DFT results

GFN1-xTB (tight binding) run on W₃MoS₇Se in P3m1 finished: atomic volume = 17.4 Å3/atom
PET-MAD-S 1.6 (machine-learned potential) run on HfZrO4 in Pc, -1.5% biaxial strain in the (001) plane finished: atomic volume = 11.0 Å3/atom
DFT (r2SCAN) run on FeSi-type osmium monosilicide finished: atomic volume = 13.5 Å3/atom; vs observed: volume 13.22 Å³/atom (diffraction)
DFT-PBE run on BAl₃AsSb₃ in R3m finished: atomic volume = 25.6 Å3/atom
SCAN run on SnSi₃C₂Ge₂ in Amm2, under an applied pressure of 1.5 GPa finished: atomic volume = 16.2 Å3/atom
SevenNet-0+D3(BJ) (machine-learned potential) run on vanadium oxymonochloride in Pmmn finished: atomic volume = 16.4 Å3/atom; vs observed: volume 16.44 Å³/atom (diffraction)
WC run on cubic BaMoO₃, under an applied pressure of 20 GPa finished: atomic volume = 12.0 Å3/atom
PBE+D3 run on La₂Si₃O₉ in P6₃/m finished: atomic volume = 14.8 Å3/atom
DFT-PBEsol run on zinc tin nitride in P-4m2 finished: atomic volume = 13.6 Å3/atom
PET-OMat-S (machine-learned potential) run on Al₃C₂F in P-4m2 finished: atomic volume = 10.9 Å3/atom
PET-OMat-S (machine-learned potential) run on TiMoN₂ in P-6m2 finished: atomic volume = 9.8 Å3/atom
DFT-PBEsol run on Fe₇Co in Im-3m, (001) in-plane biaxial strain of +2.4% finished: atomic volume = 11.2 Å3/atom
DFT-PBE run on MoSi₂C₃ in P3m1 finished: atomic volume = 11.3 Å3/atom
SevenNet-0 (machine-learned potential) run on Ga5Al2SbAs6 in R3m finished: atomic volume = 24.6 Å3/atom
Stillinger-Weber (force field) run on Cd₂SSe in P3m1, (11-20) in-plane biaxial strain of +0.75% finished: atomic volume = 26.5 Å3/atom
DFT-PBE run on YScAl₂N₄ in Cmmm finished: atomic volume = 11.2 Å3/atom
DFT-PBE run on Y₂CrMnO₆ in P-6m2, (10-10) in-plane biaxial strain of +1.2% finished: atomic volume = 12.8 Å3/atom
DFT-PBE run on Sm₂Fe₁₅Ga₂ in R-3m finished: atomic volume = 13.6 Å3/atom
DFT-PBE run on Hf₂TiMoSi₂ in P2₁/m, (010) in-plane biaxial strain of +2.4% finished: atomic volume = 17.3 Å3/atom
SevenNet-l3i5+D3(BJ) (machine-learned potential) run on Si₁₁GeN₁₆ in P1, ε_[001] = -1%, uniaxial finished: atomic volume = 10.6 Å3/atom
DFT-PBE run on In4Al3P3As4 in R3m, +0.5% biaxial strain in the (0001) plane finished: atomic volume = 25.9 Å3/atom
DFT-PBE run on AgIn in P4/mmm finished: atomic volume = 21.4 Å3/atom
DFT (r2SCAN) run on GeSnO4 in Cmmm finished: atomic volume = 10.7 Å3/atom
EAM (force field) run on CoPd₂Ni in Cm finished: atomic volume = 13.1 Å3/atom